Q: What does DFT-r2SCAN give for La2Co2Ag (P4/mbm)?
A: The maximum local moment m_max is 1.47 μ_B, the magnetisation μ_0M is 0.00 T, the Fermi-level spin polarization magnitude is 0.00 % and the E(lowest non-FM order) − E(FM) is -27 meV per magnetic atom.

Task: estimate the r2SCAN+U result for CoAs2O4 (P42/mbc).
Answer: maximum local moment m_max 2.59 μ_B, magnetisation μ_0M 0.00 T and E(lowest non-FM order) − E(FM) -6 meV per magnetic atom

Task: estimate the DFT-r2SCAN result for CoCrNb (Amm2) (remark: the magnetic order is undecided).
Answer: maximum local moment m_max 1.64 μ_B, magnetisation μ_0M 0.53 T, Fermi-level spin polarization magnitude 9 % and E(lowest non-FM order) − E(FM) 2 meV per magnetic atom

Q: What does r2SCAN+U give for CoTe2O5 (Pnma)?
A: The maximum local moment m_max is 2.60 μ_B, the magnetisation μ_0M is 0.00 T and the E(lowest non-FM order) − E(FM) is -4 meV per magnetic atom.

Q: What does DFT-r2SCAN give for YNbGe (P4/nmm)?
A: The maximum local moment m_max is 0.23 μ_B, the magnetisation μ_0M is 0.13 T, the Fermi-level spin polarization magnitude is 43 % and the E(lowest non-FM order) − E(FM) is 7 meV per magnetic atom.

Q: What does DFT-HSE06 give for Cr2BaO4 (Pmmn)?
A: The maximum local moment m_max is 2.44 μ_B, the magnetisation μ_0M is 0.00 T and the E(lowest non-FM order) − E(FM) is -26 meV per magnetic atom.

Q: What does DFT-r2SCAN give for MnMg6O8 (Fm-3m)?
A: The maximum local moment m_max is 2.55 μ_B, the magnetisation μ_0M is 0.00 T and the E(lowest non-FM order) − E(FM) is -3 meV per magnetic atom.

Task: estimate the DFT-r2SCAN result for CrAlCa2O5 (Ima2).
Answer: maximum local moment m_max 2.31 μ_B, magnetisation μ_0M 0.00 T and E(lowest non-FM order) − E(FM) -103 meV per magnetic atom

Task: estimate the DFT-r2SCAN result for Fe3Sr8N8 (C2/m) (remark: the magnetic order is undecided).
Answer: maximum local moment m_max 2.56 μ_B, magnetisation μ_0M 0.00 T, Fermi-level spin polarization magnitude 0.00 % and E(lowest non-FM order) − E(FM) -5.3 meV per magnetic atom

Q: What does r2SCAN+U give for fresnoite-type V3Cs2O8 (remark: the magnetic order is undecided)?
A: The maximum local moment m_max is 0.66 μ_B, the magnetisation μ_0M is 0.05 T and the E(lowest non-FM order) − E(FM) is 0.0 meV per magnetic atom.

Task: estimate the DFT-r2SCAN result for Ni3Co3Fe (P6_3/m).
Answer: maximum local moment m_max 2.98 μ_B, magnetisation μ_0M 1.58 T, Fermi-level spin polarization magnitude 54 % and E(lowest non-FM order) − E(FM) 97 meV per magnetic atom

Task: estimate the r2SCAN+U result for PdMnO4 (P2/m).
Answer: maximum local moment m_max 2.57 μ_B, magnetisation μ_0M 0.00 T and E(lowest non-FM order) − E(FM) -5 meV per magnetic atom

Task: estimate the DFT-r2SCAN result for MnMoAs2 (Pmn2_1).
Answer: maximum local moment m_max 3.38 μ_B, magnetisation μ_0M 0.55 T, Fermi-level spin polarization magnitude 9 % and E(lowest non-FM order) − E(FM) 139 meV per magnetic atom

Q: What does r2SCAN+U+rVV10 give for CoO2H2 (C2/m)?
A: The maximum local moment m_max is 2.64 μ_B, the magnetisation μ_0M is 0.00 T and the E(lowest non-FM order) − E(FM) is -1 meV per magnetic atom.

Task: estimate the DFT-r2SCAN result for Ni2MnMg3 (Fd-3m) (remark: the magnetic order is undecided).
Answer: maximum local moment m_max 3.39 μ_B, magnetisation μ_0M 0.48 T, Fermi-level spin polarization magnitude 15 % and E(lowest non-FM order) − E(FM) 2 meV per magnetic atom

Q: What does DFT-r2SCAN give for Al2MnCr3 (P4mm)?
A: The maximum local moment m_max is 3.32 μ_B, the magnetisation μ_0M is 0.09 T and the Fermi-level spin polarization magnitude is 6 %.

Task: estimate the DFT-r2SCAN result for MnTaGe (P-62m) (remark: the magnetic order is undecided).
Answer: maximum local moment m_max 3.02 μ_B, magnetisation μ_0M 0.21 T, Fermi-level spin polarization magnitude 22 % and E(lowest non-FM order) − E(FM) -71 meV per magnetic atom

Q: What does r2SCAN+rVV10 give for CaFe5As3 (P21/m)?
A: The maximum local moment m_max is 3.13 μ_B, the magnetisation μ_0M is 0.31 T, the Fermi-level spin polarization magnitude is 12 % and the E(lowest non-FM order) − E(FM) is -58 meV per magnetic atom.

Task: estimate the DFT-r2SCAN result for CrCs2F6 (I4/mmm) (remark: the magnetic order is undecided).
Answer: maximum local moment m_max 1.60 μ_B, magnetisation μ_0M 0.13 T and E(lowest non-FM order) − E(FM) 0.0 meV per magnetic atom

Q: What does DFT-r2SCAN give for ordered Mn3Ge0.5Si0.5 (P4/mmm)?
A: The maximum local moment m_max is 3.55 μ_B, the magnetisation μ_0M is 0.26 T, the Fermi-level spin polarization magnitude is 70 % and the E(lowest non-FM order) − E(FM) is -193 meV per magnetic atom.

Task: estimate the DFT-r2SCAN result for Mn4Lu3Ge4 (Immm).
Answer: maximum local moment m_max 3.57 μ_B, magnetisation μ_0M 0.00 T, Fermi-level spin polarization magnitude 0.00 % and E(lowest non-FM order) − E(FM) -148.4 meV per magnetic atom

Q: What does DFT-r2SCAN give for Cu5O2(AsO4)2 (P-1)?
A: The maximum local moment m_max is 0.65 μ_B, the magnetisation μ_0M is 0.00 T and the E(lowest non-FM order) − E(FM) is -13 meV per magnetic atom.

Q: What does DFT-r2SCAN give for Co3Mn (Pmmn)?
A: The maximum local moment m_max is 3.38 μ_B, the magnetisation μ_0M is 2.23 T, the Fermi-level spin polarization magnitude is 69 % and the E(lowest non-FM order) − E(FM) is 56.5 meV per magnetic atom.
Experimentally, Co0.75Mn0.25 (alloy, Fm-3m) has an ordered moment of 0.6 μB (for Co, average moment) and a saturation moment per atom of 0.5 μB (magnetisation).

Task: estimate the DFT-r2SCAN result for MgMnCo4 (F-43m).
Answer: maximum local moment m_max 3.81 μ_B, magnetisation μ_0M 1.64 T, Fermi-level spin polarization magnitude 58 % and E(lowest non-FM order) − E(FM) 155 meV per magnetic atom